Within PET-OMat-S (machine-learned potential), alpha-Pd3Mg in I4/mmm is found to have a formation energy of -0.49 eV/atom. ordered Sn₁.₅Ge₁.₅N₄ in R3 was studied in PBEsol, where its atomic volume equals 13.2 Å^3/atom. Within r2SCAN, Ga₂ZnLi in P2/m (remark: doubtful) is found to have a b-axis lattice constant of 5.627 angstrom. Within PET-MAD-S 1.6 (machine-learned potential), GeSiO4 in P21/c (-2.4% biaxial strain in the (010) plane) is found to have a strain energy of 15.59 meV/atom and a mean biaxial stress (tension positive) of -12.36 GPa. ordered In₀.₅Ga₀.₅As in R3̄m was studied in PBEsol, where its DOS near E_F (about ±0.2 eV) equals 0.575 states/eV per atom and its mean Fermi speed equals 7.615 10⁵ m/s. orthorhombic SiSe₂ (biaxial ε_∥ = +3%, (100) plane) was studied in rev-vdW-DF2, where its softest optical mode frequency at q = 0 (negative if unstable) equals 53.33 cm⁻¹. Within PBE+D3(BJ), Ga2SeS in P-6m2 is found to have a C33 of 37.93 GPa, a C44 of 9.18 GPa and an isotropic Poisson ratio (VRH) of 0.246. Within HSE06, OsZrBa₃O₇ in I4mm (lattice fixed to that of Sr₃ZrOsO₇) (remark: doubtful: the run may have ended in a false, metastable or unconverged electronic or spin state) is found to have a highest spin moment of any atom of 0.453 μ_B. Within PBEsol, ZrMoN2 in R-3m (at 10 GPa) is found to have an atomic volume of 10.4 Å^3/atom. Within PBE, Ta₂Se₅ in P2/m is found to have a DOS near E_F (about ±0.2 eV) of 0.604 states/eV per atom and an energy per atom referenced to the Cmmm structure of -0.01 meV/atom. Within PBEsol, ordered W₀.₅Mo₀.₅N in P3̄m1 ((101̄0) biaxial strain, ε_∥ = +2%, ε_⊥ = 0) is found to have a mean nearest-neighbour (NN) spacing of 2.192 angstrom, a d_min(Mo–first shell) of 2.203 angstrom and a distance from molybdenum to the furthest atom in its first coordination sphere of 2.208 angstrom. Within revPBE, Al4PAs3 in Pmm2 is found to have a conduction-band effective mass of 0.30 m0. ScBN₂ in P3m1 was studied in PBEsol (remark: doubtful), where its conduction-band effective mass equals 0.91 m0. Within vdW-DF-C09, Sr2OsO2S2 in Imm2 is found to have a formation energy of -1.80 eV/atom. ZnCdGeO₄ in Imma (biaxial ε_∥ = +1%, (010) plane) was studied in MACE-MPA-0 (machine-learned potential), where its atomic volume equals 12.2 Å^3/atom. BaNa₄S₂Cl₂ in P4/mmm was studied in PBE, where its formation energy equals -1.48 eV/atom. Within PBE+D4+SOC, ordered Cd₀.₅Zn₀.₅S in P4̄m2 is found to have a conduction-band effective mass of 0.15 m0. AlBAs₂ in P3̄m1 was studied in rVV10, where its atomic volume equals 18.9 Å^3/atom. Within PBEsol, sarcopside-type Ni3P2O8 in P21/c (at 6 GPa) is found to have a highest spin moment of any atom of 1.604 μ_B. Within LDA, NiCoFe₂ in Pmmm (ε_[010] = -1%, uniaxial) (remark: doubtful) is found to have a strain energy of 0.594 meV/atom and a uniaxial stress σ (positive in tension) of -2.250 GPa. Within PBEsol, ordered Mg₀.₂Cd₀.₈S in I4̄m2 is found to have a conduction-band effective mass of 0.15 m0. Within PBE, ordered IrPdGe₀.₅Si₀.₅ in P3m1 (biaxial ε_∥ = +1.5%, (101̄0) plane) is found to have an atomic volume of 15.4 Å^3/atom. Within GFN1-xTB (tight binding), ordered W₀.₅Mo₀.₅S₁.₅Se₀.₅ in P3m1 (biaxial ε_∥ = -3%, (0001) plane) (remark: doubtful: it relaxed to a cell whose proportions differ from the given one's by over 8%) is found to have a strain energy of 21.44 meV/atom and a mean biaxial stress (tension positive) of -6.822 GPa. Within SCAN, cubic TiPbO₃ (Pm-3m starting model) is found to have an energy per atom referenced to the P4mm structure of 28.65 meV/atom. ordered W₀.₂₅Mo₀.₇₅N in P3̄m1 (ε_[11̄00] = +2%, uniaxial) was studied in LDA, where its DOS near E_F (about ±0.2 eV) equals 0.433 states/eV per atom, its strain energy equals 5.580 meV/atom and its uniaxial stress σ (positive in tension) equals 9.874 GPa. Within AM05, NiCu₂O₃ in P4₂/mmc is found to have a DOS near E_F (about ±0.4 eV) of 0.628 states/eV per atom. MnW in Pm3̄m was studied in LDA (remark: not the ground state), where its DOS near E_F (about ±0.2 eV) equals 1.541 states/eV per atom, its mean Fermi speed equals 2.931 10⁵ m/s, its DOS spin polarization near E_F equals 19.04 % and its highest spin moment of any atom equals 0.139 μ_B. PbCaLi in P6̄m2 was studied in PBEsol, where its DOS near E_F (about ±0.2 eV) equals 0.392 states/eV per atom. Within MACE-MPA-0 (machine-learned potential), Sn₂ScKO₆ in P4/mmm (remark: without LO-TO splitting) is found to have a top zone-centre optical mode of 789 cm⁻¹. Within RPBE, Hg₃AsSe₄I in P6₃mc (at p = 4.5 GPa) is found to have a calculated band gap E_g of 1.35 eV. Experimentally, Hg3AsSe4I (P63mc) at ambient pressure has a band gap of 2.13 eV (optical absorption). Within PBEsol, ordered Mg₀.₇₅Zn₀.₂₅O in R3̄m is found to have a calculated band gap E_g of 3.04 eV. A sheet of InGaS2 was studied in PBE0@PBE, where its calculated band gap E_g equals 3.52 eV.